DFT results

formula  symmetry  case  functional  volume [Å³ per atom]  measured
Ruddlesden-Popper Ba2ZrO4  I4/mmm  uniaxial [100] strain of -1%  WC  16.6  unstrained Ba2ZrO4 (I4/mmm): volume 17.16 Å³/atom (diffraction)
Mg2Y2CuAu3  I4mm  -  HSE  20.2  -
CdAsP  C2  -  PET-MAD-S 1.6 (machine-learned potential)  24.0  -
hexagonal CdSe  -  biaxially strained by -1% in the (10-10) plane  GGA-PBEsol  28.0  unstrained CdSe (P63mc): volume 28.05 Å³/atom (diffraction)
Ti2Ge5C7  R3m  biaxially strained by -2.4% in the (0001) plane  GGA-PBEsol  11.8  -
SrCaPt3Zn  R3m  uniaxial [1-100] strain of +1.5%  DFT-LDA  18.3  -
CaMgZn2Al2  P-3m1  -  MACE-MPA-0 (machine-learned potential)  20.1  -
Si4GeSn3  Pmm2  at 1 GPa  PET-OMAD-S (machine-learned potential)  24.8  -